Simulation summary

| crystal | space group | case | theory | volume per atom [Å^3/atom] | experimental value |
|---|---|---|---|---|---|
| RbHgCl3 | Pm-3m | - | GGA-PBE | 30.8 | - |
| WPtS4 | P2/m | at a pressure of 1.5 GPa | rVV10 | 19.1 | - |
| L12 ZnPt3 | Pm-3m | - | MACE-MPA-0 (machine-learned potential) | 15.1 | volume 14.75 Å³/atom (diffraction) |
| Pb2NbTiO6 | P4/mmm | ε_[110] = +2%, uniaxial | MACE-MPA-0 (machine-learned potential) | 13.4 | - |
| Sc4AlN5 | R-3m | - | MACE-MPA-0 (machine-learned potential) | 10.9 | - |
| GeSi3O8 | P3 | - | rigid-ion Morse (force field) | 17.6 | - |
| Ba3ZrTi2O9 | Cmm2 | at a pressure of 2.5 GPa | PW91 | 13.7 | - |
| Hg4S3Te | Cm | - | revPBE | 30.3 | - |